First-principles data

When K5Mn2FeO6 (space group I-42d) is calculated with DFT-r2SCAN, the magnetic moment per atom is 0.36 μB/atom.

When HfTaSiGe (space group Pmm2) (at 16 GPa) is calculated with LDA+SOC, the DOS within ~0.2 eV of EF is 0.445 states/eV per atom.

We ran DFT-PBEsol on YGaAl₂N₄ (space group Pm) and found that its vt (polycrystal) is 3.770 km/s and its ΘD (elastic) is 543.9 K.

We ran SevenNet-l3i5 (machine-learned potential) on a nanosheet of CrCl₃ (isotropic in-plane strain of -1.5%) (remark: without LO-TO splitting) and found that its highest phonon wavenumber at q = 0 (without LO–TO splitting) is 383 1/cm.

We ran DFT-PBEsol on Hf₂GeSiO₈ (space group I4̄) (-2.4% biaxial strain parallel to (110)) (remark: doubtful) and found that its conduction-band effective mass is 1.44 m0.

We ran DFT-r2SCAN on Y2Re4SiGeC2 (space group Amm2) (-2.4% biaxial strain in the (001) plane) and found that its length of lattice vector a is 7.173 Å, its b is 3.868 Å, its lattice parameter c is 11.11 Å, its ρ is 11.29 g/cm3, its mean distance to the closest neighbouring atom is 2.191 Å and its min. C–1NN distance is 1.935 Å.

We ran DFT-PBE on orthorhombic WP₂ (under uniaxial strain of -1% in the [010] direction) and found that its length of lattice vector a is 3.194 Å, its b is 11.10 Å, its lattice parameter c is 5.016 Å, its ρ is 9.177 g/cm3, its mean distance to the closest neighbouring atom is 2.272 Å and its min. P–1NN distance is 2.165 Å. Experimentally, WP2 (orthorhombic Cmc2_1, Cmc21) has a = 3.164, c = 4.98 Å (powder X-ray diffraction, on the paper's own axes). Experimentally, unstrained WP2 (MoP2 type, Cmc21) has a density of 9.17 g/cm³.

We ran DFT-PBE on SrPbP (space group P6̄m2) and found that its DOS within ~0.2 eV of EF is 0.329 states/eV per atom and its average vF is 6.610 10⁵ m/s.